Simulation summary

HSE06@PBE predicts that PtO₂ (platinum(IV) oxide) (P6₃mc) has a calculated band gap of 2.84 eV. When PtO2 (P-3m1) is measured, the band gap is 1.3 eV (film, optical).
PBEsol gives a (110)-oriented surface of GeSe₂ (germanium diselenide) (Pa3̄) (4.8 Å thick layer) a calculated band gap of 0.84 eV. When bulk GeSe2 (P21/c) is measured, the band gap is 2.74 eV (at an unstated temperature).
PBE predicts that an ordered Si₀.₅Ge₀.₅(101̄0) slab (R3̄m) (6.9-Å-thick slab passivated with hydrogen) has a calculated band gap of 1.43 eV. Experimentally, Si0.5Ge0.5 (alloy, amorphous) has an optical gap of 1.45 eV (film, hydrogenated a-Si,Ge:H, about 50 at.% Ge, glow discharge, Tauc plot).
LDA predicts that a (100) film of MgPb (about 11 Å thick (on the ordered crystal's own axes)) has a calculated band gap of 0.00 eV.
PW91 predicts that a (001) surface slab of NiSi (nickel monosilicide) (thickness ~8 Å, Ti replacing the outermost Ni atoms) has a calculated band gap of 0.00 eV.
PBE0 gives Na₄SeSO₈ (F222) a calculated band gap of 6.67 eV.
PBEsol gives the (11-20) surface of In3NAsSb (P3m1) (4.2 Å film) a calculated band gap of 1.26 eV.
r2SCAN predicts that ordered In₀.₂Ga₀.₄Al₀.₄P₀.₄As₀.₆ (Pm) has a calculated band gap of 1.25 eV.
PBEsol gives CdHg5Zn2S4Se4 (Amm2) a calculated band gap of 0.00 eV.
LDA predicts that the (010) surface of NbSn2 (Fddd) (7.4 Å film) has a calculated band gap of 0.00 eV. In experiments on bulk NbSn2 (Fddd), the band gap is 0 eV (a metal, no gap).
HSE06 gives Sr₂SnTiO₆ (P4mm) a calculated band gap of 4.31 eV.
GFN1-xTB (tight binding) gives ordered Si₀.₂₅Ge₀.₇₅C (Pm3̄m) a calculated band gap of 0.00 eV.
PBE0@PBE predicts that an ordered In₀.₄Al₀.₆As(100) slab (Imm2) (8.3 Å thick layer) has a calculated band gap of 2.39 eV.
PBE gives Zr₂CSe (R3̄m) a calculated band gap of 0.00 eV. Measurements on Zr2CSe (211 MAX phase, hexagonal, P63/mmc) find a band gap of 0 eV (metallic, no gap).
PBE gives the (100) surface of Zn2SeS (Pmn21) (3.9 Å film) a calculated band gap of 3.49 eV.
PBEsol predicts that Ta3TiGe2Si6 (C2) has a calculated band gap of 0.00 eV.
PBE0@PBE gives the (010) surface of Cd2ZnSTe2 (Imm2) (8.6 Å film) a calculated band gap of 2.53 eV.
HSE06@PBE predicts that a freestanding sheet of PbBr₂ (lead dibromide) (P3m1) (4-layer slab) has a calculated band gap of 3.29 eV. When bulk PbBr2 (Pnma) is measured, the optical gap is 3.97 eV (8 K, polarized reflectance).
PBEsol predicts that CdMg3Se2Te2 (Cmm2) has a calculated band gap of 1.41 eV.
PBEsol predicts that Zr₄CAs₄ (I4/mmm) has a calculated band gap of 0.00 eV.
PBEsol gives SrMgC₂O₆ (Pmc2₁) a calculated band gap of 4.30 eV.
LDA gives Zr₄C₃N (R3̄m) a calculated band gap of 0.00 eV.
HSE06 predicts that a Hg₂ZnTe₃(010) slab (Imm2) (13.7 Å thick layer) has a calculated band gap of 1.19 eV.
r2SCAN predicts that an ordered PdGe₀.₅Si₀.₅(010) slab (Pmn2₁) (11.6 Å thick layer) has a calculated band gap of 0.00 eV.